Experimentally, ZnTe (F-43m) has an electron mass of 0.13 m_e. With DFT-PBEsol, we obtain for ZnTe (F-43m) an electron effective mass of 0.09 electron masses.
Calculations on B₃N₂P (#119) (lattice fixed to that of B₃N₂As) with DFT-PBEsol yield an electron effective mass of 0.41 electron masses.
With GLLB-SC, we obtain for InGa₂AlP₄ (#115) (remark: doubtful) an electron effective mass of 0.37 electron masses.
Measurements on ZnS (F-43m) find an electron mass of 0.34 m_e (zincblende, average mass at zone centre). With DFT-PBEsol, we obtain for zinc-blende ZnS an electron effective mass of 0.17 electron masses.
With DFT (LDA), we obtain for InGaAl₂P₄ (#111) (remark: doubtful) an electron effective mass of 0.19 electron masses.
With MS2, we obtain for MgZnO₂ (#123) (+2.4% biaxial (001) strain at constant perpendicular cell length) an electron effective mass of 0.22 electron masses.
With DFT-PBEsol, we obtain for CdZnS₂ (#115) (external pressure of 0.5 GPa) an electron effective mass of 0.14 electron masses.
With DFT (LDA), we obtain for MgCaO2 (R-3m) an electron effective mass of 0.68 electron masses.
Calculations on B1 MgS (external pressure of 15 GPa) with revTPSS yield an electron effective mass of 0.35 electron masses.
With DFT-r2SCAN, we obtain for CaAl₂C₂ (#164) an electron effective mass of 0.39 electron masses.
Calculations on GeSiC2 (R3m) (+2.4% biaxial strain in the (0001) plane) with SCAN yield an electron effective mass of 0.34 electron masses.
Calculations on chalcopyrite-type ZnGeP₂ with DFT-PBEsol yield an electron effective mass of 0.40 electron masses.
With PBE+D3, we obtain for rock-salt MgO (-0.8% uniaxial deformation along [001]) an electron effective mass of 0.35 electron masses.
Calculations on MgCN₂ (#166) (biaxially strained by -1.2% in the (0001) plane) with DFT-PBEsol yield an electron effective mass of 0.94 electron masses.
With DFT-r2SCAN, we obtain for matlockite-type BaFBr an electron effective mass of 0.52 electron masses.
With DFT-PBEsol, we obtain for TiPdGe (F-43m) an electron effective mass of 1.13 electron masses.